Calculated properties

Q: What does DFT (PBEsol) give for the (110) surface of CoPt2 (I4/mmm) (5.7 Å film)?
A: The magnetization M is 0.90 μB/atom.

Task: estimate the DFT (PBEsol) result for a thin (001)-oriented layer of iron arsenide (about 9 Å thick, with P for the outermost As).
Answer: magnetization M 0.44 μB/atom

Task: estimate the r2SCAN meta-GGA result for Co2FeGe (Pm-3m).
Answer: magnetization M 1.50 μB/atom
Measurements on Co2FeGe (full-Heusler, Fm-3m) find a saturation moment per atom of 1.385 μB.

Task: estimate the HSE03 result for a sheet of AgCrP2S6 (P2/c) (1 layer) (remark: not the ground state).
Answer: magnetization M 0.30 μB/atom

Task: estimate the HSE06 hybrid DFT result for U4Ir4TlIn (P4/m).
Answer: magnetization M 0.84 μB/atom

Q: What does r2SCAN meta-GGA give for FeIn2Se4 (I-42m)?
A: The magnetization M is 0.57 μB/atom.

Q: What does r2SCAN meta-GGA give for the (100) Fe2RhAu surface (I4/mmm) (3.8 Å film) (remark: doubtful: this method may have relaxed the cell to another structure than the given one)?
A: The magnetization M is 1.91 μB/atom.

Q: What does r2SCAN meta-GGA give for the (110) Hf3MnIr2 surface (P4/mmm) (6.9 Å film)?
A: The magnetization M is 0.42 μB/atom.

Task: estimate the HSE06 hybrid DFT result for a (110) film of HfPdCu (about 7 Å thick, with Co for the outermost Cu).
Answer: magnetization M 0.25 μB/atom

Task: estimate the DFT (PBEsol) result for the (10-11) Sc6ReO12 surface (R-3) (11.7 Å film).
Answer: magnetization M 0.05 μB/atom

Q: What does SOGGA give for Y4HfTiIr2Si4 (I-42m) (remark: doubtful)?
A: The magnetization M is 0.00 μB/atom.

Q: What does DFT (PBEsol) give for the (100) BaMnFeP2 surface (I-4m2) (5.7 Å film)?
A: The magnetization M is 0.78 μB/atom.

Task: estimate the DFT (PBEsol) result for the (010) CoTiRhSe4 surface (Cm) (8.7 Å film).
Answer: magnetization M 0.06 μB/atom

Task: estimate the r2SCAN+rVV10 result for Fe5CoNi4 (P4/mmm).
Answer: magnetization M 1.86 μB/atom

Task: estimate the DFT-LDA result for Ni4CuAg (P-1).
Answer: magnetization M 0.28 μB/atom

Task: estimate the r2SCAN meta-GGA result for CrGaSe3 (Cmc21).
Answer: magnetization M 0.60 μB/atom